Calculated properties

tungsten (110) surface with a quarter of its top-layer atoms replaced by nickel by r²SCAN+rVV10 (remark: the added element's arrangement is assumed) => workfunction 4.77 eV
Rh2Si (111) in Pnma, outer planes as cut: Rh/Si/Si/Rh at depths of 0.0/0.6/0.8/0.9 Å, axes: 5.5 × 3.9 × 7.4 Å by r²SCAN+rVV10//rev-vdW-DF2 (remark: not checked against measurements) => workfunction 4.53 eV
coherently strained 2 ML Ni overlayer on Cu(100) by DFT-PBEsol (remark: the added element's arrangement is assumed) => workfunction 5.04 eV
Ni2Al3 in P-3m1, (0001) surface, outer planes as cut: Al/Al/Ni/Al at depths of 0.0/1.4/2.5/3.2 Å, axes: 4.0 × 4.0 × 4.9 Å by RPBE//rev-vdW-DF2 (remark: not checked against measurements) => workfunction 4.33 eV
TiN(111), with a full layer of F in the places of the next N by PBEsol on r²SCAN+rVV10 geometries (remark: an idealized termination) => workfunction 4.43 eV
Ti(0001) under 1.5% of biaxial compression by DFT-PBEsol (remark: the program warned about an electronic state) => workfunction 4.54 eV
Ru in P63/mmc, (10-12) surface, unreconstructed, terrace ending in a close pair of planes, vicinal to (10-11), second lowest-energy edge termination in PBEsol, whose least coordinated atom is Ru with 7 neighbours by RPBE on rescaled PBEsol geometries (remark: not checked against measurements) => workfunction 4.33 eV [experiment: Ru (hcp, P63/mmc): work function = 4.71 eV (298 K)]
niobium disilicide (10-10) in P6422, outer planes as cut: Si2/Nb/Si2/Si at depths of 0.0/0.7/1.3/2.0 Å by RPBE//rev-vdW-DF2 (remark: not checked against measurements) => workfunction 4.52 eV [experiment: NbSi2 (P6222): work function = 4.18 eV (298 K)]
titanium disilicide (111) in Fddd, outer planes as cut: Ti/Si/Si/Si at depths of 0.0/0.3/1.3/1.5 Å, axes: 4.8 × 8.3 × 8.5 Å by RPBE//rev-vdW-DF2 (remark: not checked against measurements) => workfunction 3.22 eV [experiment: TiSi2 (Fddd): work function = 3.95 eV]
diplatinum silicide (001) in I4/mmm, outer planes as cut: Pt2/Si/Pt2/Si at depths of 0.0/1.5/3.0/4.5 Å, axes: 4.0 × 4.0 × 6.0 Å by rev-vdW-DF2 (remark: not checked against measurements) => workfunction 5.78 eV [experiment: Pt2Si (I4/mmm): work function = 5.6 eV (approximate mid-value of reported values)]
molybdenum disilicide (320), C11b structure, unreconstructed, vicinal to (110) by RPBE on rescaled PBEsol geometries (remark: not checked against measurements) => workfunction 4.26 eV
cobalt (0001) surface with a quarter of its top-layer atoms replaced by germanium by r²SCAN+rVV10 (remark: the added element's arrangement is assumed) => workfunction 4.54 eV
WAl5 (10-11) in P6322, outer planes as cut: Al/W/Al/Al at depths of 0.0/0.3/0.6/1.0 Å by r²SCAN+rVV10//rev-vdW-DF2 (remark: not checked against measurements) => workfunction 4.11 eV
iridium (335) in Fm-3m, unreconstructed (111) vicinal by r²SCAN+rVV10 on rescaled PBEsol geometries (remark: not checked against measurements) => workfunction 5.43 eV [experiment: Ir (fcc, Fm-3m): work function = 5.27 eV (298 K)]
Rh in Fm-3m, (100) surface, 17.1 Å slab, relaxed in the 1×1 cell, cut between atomic planes 1.90 Å apart by DFT-r2SCAN => workfunction 5.10 eV [experiment: work function = 5.3 eV (single crystal, (100) face, recommended value from a review of measurements)]
cobalt disilicide (211) in Fm-3m by r²SCAN+rVV10//rev-vdW-DF2 (remark: not checked against measurements) => workfunction 4.95 eV [experiment: CoSi2 (Fm-3m): work function = 4.4 eV]
tungsten disilicide, (2 1 -3) facet, C11b structure, unreconstructed, vicinal to (110) by RPBE on rescaled PBEsol geometries (remark: not checked against measurements) => workfunction 4.16 eV
tantalum disilicide (11-21) in P6422, outer planes as cut: Si/TaSi/TaSi2/TaSi at depths of 0.0/0.1/0.4/0.8 Å by optB88-vdW//rev-vdW-DF2 (remark: not checked against measurements) => workfunction 4.59 eV [experiment: TaSi2 (P6222): work function = 4.71 eV (298 K)]
NiSi2 in Fm-3m, (331) surface, outer planes as cut: Ni/Si/Si/Ni at depths of 0.0/0.3/0.9/1.2 Å by RPBE//rev-vdW-DF2 (remark: not checked against measurements) => workfunction 4.54 eV [experiment: NiSi2 (Fm-3m): work function = 5.03 eV]
titanium monosilicide (201) in Pnma, outer planes as cut: Si/Si/TiSi/Ti at depths of 0.0/0.3/0.9/1.5 Å, axes: 6.5 × 3.6 × 5.0 Å by optB88-vdW//rev-vdW-DF2 (remark: not checked against measurements) => workfunction 4.71 eV
Ni2Si in Pnma, (111) surface, outer planes as cut: Si/Si/Ni2/Si at depths of 0.0/0.2/0.4/0.6 Å, axes: 5.0 × 3.7 × 7.0 Å by rev-vdW-DF2 (remark: not checked against measurements) => workfunction 4.88 eV [experiment: Ni2Si (Pnma): work function = 4.94 eV]
vanadium trialuminide (213) in I4/mmm, outer planes as cut: Al/Al/V/Al at depths of 0.0/0.4/0.7/1.1 Å, axes: 3.8 × 3.8 × 8.3 Å by optB88-vdW//rev-vdW-DF2 (remark: not checked against measurements) => workfunction 4.30 eV
NiSi in Pnma, (001) surface, outer planes as cut: Ni/Si/Si/Ni at depths of 0.0/0.6/1.5/2.1 Å, axes: 5.2 × 3.4 × 5.6 Å by rev-vdW-DF2 (remark: not checked against measurements) => workfunction 4.60 eV [experiment: NiSi (Pnma): work function = 4.7 eV]
pentamolybdenum trisilicide (101) in I4/mcm, outer planes as cut: Mo/Mo/Si/Mo at depths of 0.0/0.7/1.1/1.3 Å, axes: 9.7 × 9.7 × 4.9 Å by RPBE//rev-vdW-DF2 (remark: not checked against measurements) => workfunction 4.05 eV